DFT results

ScHfB$_4$ (Immm)
functional: HISS
theoretical electronic band gap: 0.00 eV

KMgCuS2 (P2/c), +1.5% shear strain between [001] and [010]
functional: vdW-DF-C09
theoretical electronic band gap: 2.51 eV

Li$_5$AuO$_2$Te (P4/mmm)
functional: DFT-r2SCAN
theoretical electronic band gap: 1.54 eV

Ta3Hg (Pm-3n)
functional: DFT-HSE06
theoretical electronic band gap: 0.00 eV

Pd$_3$Au (I4/mmm)
functional: r2SCAN+D3(BJ)
theoretical electronic band gap: 0.00 eV

AlBiO$_2$ (C2/m)
functional: HISS
theoretical electronic band gap: 0.00 eV

NbRh$_2$Hg (I4/mmm), +1% biaxial strain in the (001) plane
functional: BEEF-vdW
theoretical electronic band gap: 0.00 eV

HfGe3O8 (P2/m), on the lattice of HfTi3O8
functional: DFT-r2SCAN
theoretical electronic band gap: 1.56 eV

MgZnO2 (Pmn21), -0.8% biaxial strain in the (001) plane
functional: DFT-r2SCAN
theoretical electronic band gap: 2.25 eV
expt.: MgZnO2 (alloy, P63mc): band gap 4.5 eV (film)

Sc2In2AlN5 (R3m), at 2 GPa
functional: DFT (LDA)
theoretical electronic band gap: 1.62 eV

ordered Mg$_{0.25}$Hg$_{0.75}$S$_{0.5}$Te$_{0.5}$ (Pm), +0.8% biaxial strain in the (001) plane
functional: MN15
remark: doubtful: the run may have ended in a false, metastable or unconverged electronic or spin state
theoretical electronic band gap: 0.31 eV

Bi$_3$SbS$_4$Br$_4$ (P1), -1.2% biaxial strain in the (100) plane
functional: r2SCAN+D3(BJ)
theoretical electronic band gap: 1.78 eV

Rb$_2$Ca$_2$SbBi (P4mm), +1.5% uniaxial strain along [100]
functional: DFT-HSE06
theoretical electronic band gap: 1.73 eV

VMoTaO$_6$ (P4$_2$nm)
functional: r2SCAN+rVV10
remark: not the ground state
theoretical electronic band gap: 0.00 eV

ordered NaMg$_{0.5}$Zn$_{0.5}$As (P$\bar{4}$m2)
functional: DD-PBE0
theoretical electronic band gap: 1.03 eV

L12 Pt$_3$Ag, +1.6% biaxial strain in the (001) plane
functional: DFT-HSE06
theoretical electronic band gap: 0.00 eV

ScLiGaAl (Pmmm)
functional: DFT-HSE06
theoretical electronic band gap: 0.00 eV

Ge$_2$TeSe$_4$S$_2$ (C2), -2% uniaxial strain along [010]
functional: HLE17
theoretical electronic band gap: 0.19 eV

NaGeAs (R3m), on the lattice of NaGeP
functional: HSEsol
theoretical electronic band gap: 1.02 eV

InGaBP$_3$ (Cm)
functional: DFT-r2SCAN
theoretical electronic band gap: 0.76 eV

ordered Y$_3$CuAl$_{0.5}$In$_{1.5}$ (I4mm)
functional: DFT-HSE06
theoretical electronic band gap: 0.00 eV

Cs4AuCuAs2 (C2/m), -0.75% uniaxial strain along [100]
functional: EV93
theoretical electronic band gap: 1.17 eV

Y3AgGa2 (P4/mmm)
functional: DFT-HSE06
theoretical electronic band gap: 0.00 eV

ZrRu$_2$Si (Fm$\bar{3}$m), -2% uniaxial strain along [001]
functional: PBEsol+DMFT
theoretical electronic band gap: 0.00 eV

gamma-GeSi$_2$N$_4$
functional: DD-r2SCANH
theoretical electronic band gap: 5.18 eV

Mo$_3$Se$_3$S$_2$Te (P1)
functional: DFT-HSE06
theoretical electronic band gap: 0.80 eV

Pd4Te3Se5 (P3m1)
functional: DFT-HSE06
theoretical electronic band gap: 0.00 eV

3R delafossite YCuO$_2$
functional: HISS
theoretical electronic band gap: 4.50 eV
expt.: YCuO2 (phase not stated): optical gap 3.5 eV

InAl$_2$N$_3$ (P$\bar{3}$m1), +1.6% uniaxial strain along [11-20]
functional: DFT-HSE06
theoretical electronic band gap: 3.66 eV

Na$_2$CdPbO$_4$ (I$\bar{4}$2m)
functional: DFT-HSE06
theoretical electronic band gap: 2.29 eV

AlGa4PAs4 (R3m), at 2 GPa
functional: DFT-HSE06
theoretical electronic band gap: 1.88 eV

CoPd$_2$Si$_6$ (P$\bar{3}$m1), on the lattice of CoNi2Si6
functional: DFT-HSE06
theoretical electronic band gap: 0.00 eV